## CuFeSe2 in P-42m, no. 111
HSEsol results
formation energy: -0.44 eV per atom

## Dy2S3 in Pnma
PBE+D3 results
volume: 20.8 Å³ per atom
experiment: volume 21.40 Å³/atom (diffraction)